First-principles data

According to rigid-ion Morse (force field), O6 Sc2 Sn1 Sr1 [R32, rhombohedral] has a volume of 12.8 Å³/atom.

According to r2SCAN+D4, Ce1 O6 Th2 [Immm, orthorhombic] (-0.8% uniaxial strain along [001]) has a volume of 14.1 Å³/atom.

At the WC level, Hg1 Mg3 S3 Se1 [P3m1, trigonal] shows a volume of 24.6 Å³/atom.

At the MACE-MPA-0 (machine-learned potential) level, Al2 Bi1 La1 O6 [R32, rhombohedral] (+1% biaxial strain in the (0001) plane) shows a volume of 11.4 Å³/atom.

When SnSb (Fm-3m) is measured, the volume is 28.79 Å³/atom (diffraction). According to DFT (PBEsol), tin antimonide [P6/mmm, hexagonal] has a volume of 27.4 Å³/atom.

According to PET-OMat-S+D3(BJ) (machine-learned potential), HZO [P2_1/m, monoclinic] (+1.6% biaxial strain in the (001) plane) has a volume of 11.4 Å³/atom.

According to DFT (r2SCAN), Ga1 In1 Se1 Te1 [P2/m, monoclinic] (at 3 GPa) has a volume of 24.3 Å³/atom.

According to DFT (PBEsol), SiGe [P63mc] (-4.5% biaxial strain in the (0001) plane) has a volume of 19.9 Å³/atom.

At the GFN1-xTB (tight binding) level, Mo1 S4 Ti1 [Pm, monoclinic] shows a volume of 17.4 Å³/atom.

According to PET-OMAD-S (machine-learned potential), Ba2 H6 Os1 [Fm-3m, cubic] has a volume of 14.1 Å³/atom.

According to DFT (r2SCAN), Ga1 In2 Se1 Te2 [Immm, orthorhombic] has a volume of 27.1 Å³/atom.

According to MACE-MPA-0 (machine-learned potential), Au1 Cs6 Cu1 O2 [P-6m2, hexagonal] (+1% biaxial strain in the (0001) plane) has a volume of 40.1 Å³/atom.